Calculated properties

Fe3Ir2PdNi6 (space group Pmm2) (+2.4% biaxial strain in the (001) plane) was studied in PBEsol, where its unit-cell edge length a equals 3.673 Å, its lattice constant b equals 3.702 Å, its lattice constant c equals 10.52 Å, its ρ equals 11.73 g/cm3, its average nearest-neighbor distance equals 2.508 Å and its minimum first-shell coordination distance d_min of Ni equals 2.447 Å.
BaMg2Au2 (space group I4/mmm) (+1.5% uniaxial strain along [001]) was studied in r2SCAN, where its unit-cell edge length a equals 4.440 Å, its lattice constant c equals 12.85 Å, its ρ equals 7.605 g/cm3, its average nearest-neighbor distance equals 2.915 Å, its minimum first-shell coordination distance d_min of Au equals 2.768 Å and its longest Au–neighbour distance in the first coordination sphere equals 3.118 Å.
In4N3P (space group Cm) (+2.4% biaxial strain in the (001) plane) was studied in r2SCAN, where its unit-cell edge length a equals 12.30 Å, its lattice constant b equals 7.565 Å, its lattice constant c equals 8.791 Å, its ρ equals 6.033 g/cm3, its average nearest-neighbor distance equals 2.237 Å and its minimum first-shell coordination distance d_min of P equals 2.450 Å.
When C4H2N2O4 (P21/c) is measured, a = 5.163 Å (single crystal, 293 K, single-crystal X-ray diffraction, on the paper's own axes). C4H2N2O4 (space group P21/c) (at 4.5 GPa) was studied in r²SCAN+D3(BJ), where its unit-cell edge length a equals 4.771 Å, its lattice constant b equals 8.363 Å, its lattice constant c equals 6.092 Å, its ρ equals 2.326 g/cm3, its average nearest-neighbor distance equals 1.152 Å and its minimum first-shell coordination distance d_min of C equals 1.210 Å.
Within r2SCAN, Co3CuAl4 (space group P2/m) (+3.6% uniaxial strain along [001]) is found to have a unit-cell edge length a of 4.078 Å, a lattice constant b of 2.761 Å, a lattice constant c of 8.718 Å, a ρ of 5.973 g/cm3, an average nearest-neighbor distance of 2.448 Å and a minimum first-shell coordination distance d_min of Co of 2.429 Å.
Sc8In2AlGa (space group Imm2) (+4.5% biaxial strain in the (100) plane) was studied in r2SCAN, where its unit-cell edge length a equals 4.767 Å, its lattice constant b equals 13.01 Å, its lattice constant c equals 8.944 Å, its ρ equals 4.106 g/cm3, its average nearest-neighbor distance equals 2.950 Å and its minimum first-shell coordination distance d_min of Al equals 2.875 Å.
Within r2SCAN, WAl2Mo2C5 (space group R3m) is found to have a unit-cell edge length a of 3.044 Å, a lattice constant c of 37.80 Å, a ρ of 8.040 g/cm3 and an average nearest-neighbor distance of 2.137 Å.
Within r2SCAN, Zr4N5 (space group I4/m) (+0.8% biaxial strain in the (001) plane) is found to have a unit-cell edge length a of 7.321 Å, a lattice constant c of 4.433 Å, a ρ of 6.079 g/cm3, an average nearest-neighbor distance of 2.190 Å, a minimum first-shell coordination distance d_min of N of 2.185 Å and a longest N–neighbour distance in the first coordination sphere of 2.450 Å.
Experimentally, Ag2ZnSnS4 (I-42m) has a = 5.786, c = 10.829 Å (pirquitasite, stannite type). Experimentally, Ag2ZnSnS4 (pirquitasite, I-4) has a density of 4.822 g/cm³ (X-ray density, natural mineral). Within r2SCAN, stannite-type Ag2ZnSnS4 is found to have a unit-cell edge length a of 5.482 Å, a lattice constant c of 12.18 Å, a ρ of 4.790 g/cm3 and an average nearest-neighbor distance of 2.410 Å.
Within r2SCAN, CdGa2HfO6 (space group P-6m2) is found to have a unit-cell edge length a of 3.402 Å, a lattice constant c of 12.70 Å, a ρ of 6.865 g/cm3 and an average nearest-neighbor distance of 2.012 Å.
MnFePtNi (space group Pmmm) (+0.75% biaxial strain in the (001) plane) was studied in PBEsol, where its unit-cell edge length a equals 3.666 Å, its lattice constant b equals 3.689 Å, its lattice constant c equals 3.651 Å, its ρ equals 12.26 g/cm3, its average nearest-neighbor distance equals 2.587 Å and its minimum first-shell coordination distance d_min of Pt equals 2.587 Å.
Within r2SCAN, Cu4SnSiS6 (space group Cm) is found to have a unit-cell edge length a of 6.495 Å, a lattice constant b of 11.23 Å, a lattice constant c of 6.496 Å, a ρ of 4.389 g/cm3, an average nearest-neighbor distance of 2.228 Å and a lattice angle β of the conventional cell of 108.6 °.
Pt2Sn5 (space group R-3m) was studied in r2SCAN, where its unit-cell edge length a equals 4.579 Å, its lattice constant c equals 27.46 Å, its ρ equals 9.825 g/cm3 and its average nearest-neighbor distance equals 2.792 Å.
Cs2MoBr5I (space group I4mm) was studied in PBEsol, where its unit-cell edge length a equals 7.675 Å, its lattice constant c equals 10.54 Å, its ρ equals 4.750 g/cm3, its average nearest-neighbor distance equals 2.833 Å, its minimum first-shell coordination distance d_min of Cs equals 3.781 Å and its longest Cs–neighbour distance in the first coordination sphere equals 3.839 Å.
Zr2SnS6 (space group P-3m1) (-2.4% biaxial strain in the (0001) plane) was studied in HSE06+D3, where its unit-cell edge length a equals 3.569 Å, its lattice constant c equals 18.28 Å, its ρ equals 4.064 g/cm3, its average nearest-neighbor distance equals 2.536 Å, its minimum first-shell coordination distance d_min of S equals 2.536 Å and its longest S–neighbour distance in the first coordination sphere equals 2.537 Å.
In experiments on NbS2 (P-3m1), a = 3.42, c = 5.938 Å (film, 293 K, synchrotron powder XRD). In experiments on NbS2 (rhombohedral, R3m) at ambient pressure, the density is 4.4 g/cm³ (298 K). Within r²SCAN+D3(BJ), 1T-NbS2 (space group P-3m1) (at 0.5 GPa) is found to have a unit-cell edge length a of 3.363 Å, a lattice constant c of 5.834 Å, a ρ of 4.563 g/cm3, an average nearest-neighbor distance of 2.471 Å, a minimum first-shell coordination distance d_min of S of 2.471 Å and a longest S–neighbour distance in the first coordination sphere of 2.471 Å.
Within PBE, TaCoGe (space group Pnma) is found to have a unit-cell edge length a of 6.315 Å, a lattice constant b of 3.754 Å and a lattice constant c of 7.147 Å.
When unstrained Pt3In (yixunite, Pm-3m) is measured, the density is 18.33 g/cm³ (given as specific gravity). Pt3In (space group I4/mmm) (+0.8% uniaxial strain along [110]) was studied in r2SCAN, where its unit-cell edge length a equals 4.095 Å, its lattice constant c equals 7.790 Å, its ρ equals 17.79 g/cm3, its average nearest-neighbor distance equals 2.826 Å, its minimum first-shell coordination distance d_min of In equals 2.826 Å and its longest In–neighbour distance in the first coordination sphere equals 2.908 Å.
As measured, Bi3Se4 (R-3m) at ambient pressure has a = 4.22, c = 40.4 Å (diffraction). Bi3Se4 (space group R-3m) (at 0.5 GPa) was studied in r²SCAN+D3(BJ), where its unit-cell edge length a equals 4.316 Å, its lattice constant c equals 37.29 Å, its ρ equals 7.810 g/cm3, its average nearest-neighbor distance equals 2.899 Å, its minimum first-shell coordination distance d_min of Se equals 2.848 Å and its longest Se–neighbour distance in the first coordination sphere equals 3.157 Å.
As measured, Bi2WO6 (Aea2) has a = 5.461 Å (nanostructure, powder XRD, on the paper's own axes). As measured, unstrained Bi2WO6 (Pca21) has a density of 9.5 g/cm³. Bi2WO6 (space group Aea2) (+2% biaxial strain in the (100) plane) was studied in HSE06, where its unit-cell edge length a equals 5.447 Å, its lattice constant b equals 17.02 Å, its lattice constant c equals 5.655 Å, its ρ equals 8.839 g/cm3, its average nearest-neighbor distance equals 1.955 Å and its minimum first-shell coordination distance d_min of O equals 1.776 Å.
Within HSE06, In2AlGaSe6 (space group P1) (+1.5% uniaxial strain along [001]) is found to have a unit-cell edge length a of 6.973 Å, a lattice constant b of 6.988 Å, a lattice constant c of 7.112 Å, a ρ of 4.758 g/cm3, an average nearest-neighbor distance of 2.414 Å and a minimum first-shell coordination distance d_min of Se of 2.322 Å.
Within r2SCAN, WMo4Si3 (space group I4/mcm) is found to have a unit-cell edge length a of 9.630 Å, a lattice constant c of 4.937 Å, a ρ of 9.458 g/cm3 and an average nearest-neighbor distance of 2.510 Å.
Within r2SCAN, MgVO3 (space group R-3) (spins ferromagnetic) is found to have a unit-cell edge length a of 4.987 Å, a lattice constant c of 13.80 Å, a ρ of 4.130 g/cm3 and an average nearest-neighbor distance of 1.883 Å.
Pb2CdSnSe4 (space group R3m) was studied in HSE06, where its unit-cell edge length a equals 4.255 Å, its lattice constant c equals 41.53 Å, its ρ equals 7.356 g/cm3 and its average nearest-neighbor distance equals 2.973 Å.